First-principles data

When RbSbTeSe (R3m, no. 160) is calculated with r2SCAN+rVV10, the incompressibility is 34 GPa. When SrCaBiTaO6 (R3, no. 146) is calculated with r2SCAN, the mean atomic volume is 15 Å³/atom. When the (110) face of Pm2Zr2O7 (promethium zirconium oxide) (Ama2, no. 40) is calculated with r2SCAN, the E_surf is 0.9 J m-2. When KLi3TiO4 (potassium lithium titanium oxide) (I4_1/a, no. 88) is calculated with r2SCAN+rVV10, the G is 41.2 GPa and the tensile modulus is 102 GPa. When spinel cadmium indium selenide is calculated with r2SCAN+rVV10, the theoretical density is 5.92 g cm⁻³, the formation energy ΔEcp relative to the most competing phases is -21 meV per atom and the cohesive energy (E_coh) is 3.20 eV atom⁻¹. As measured, CdIn2Se4 (P-42m) has a density of 5.54 g/cm³ (direct experimental density, not x-ray). When Nb2BN (Cmcm, no. 63) is calculated with r2SCAN, the formation energy from the elements is -1.1 eV atom⁻¹. When the (102) surface of AgC2O2 (P21/c) is calculated with r2SCAN+rVV10, the E_surf is 0.4 J m-2. When lithium manganese(II) phosphate (LiMnPO4) (Cmcm, no. 63) is calculated with r2SCAN+U, the mean atomic volume is 10 Å³/atom. Experiment gives LiMnPO4 (Pnma) a volume of 10.81 Å³/atom (diffraction). When VO(NO3)3 (P2_1/c, no. 14) is calculated with r2SCAN+rVV10, the theoretical density is 2.45 g cm⁻³, the formation energy ΔEcp relative to the most competing phases is -28 meV per atom and the cohesive energy (E_coh) is 4.23 eV atom⁻¹. When wurtzite aluminum monophosphide is calculated with HSE06, the mean atomic volume is 21 Å³/atom. When KLiCuPO4 (P2_1, no. 4) is calculated with r2SCAN, the self-trapped hole (STH) level above Ev is 2.26 eV and the self-trapped hole (STH) binding energy is 1.09 eV. We ran r2SCAN+rVV10 on LiOH·H2O (Ama2, no. 40) and found that its calculated bandgap is 5.4 eV.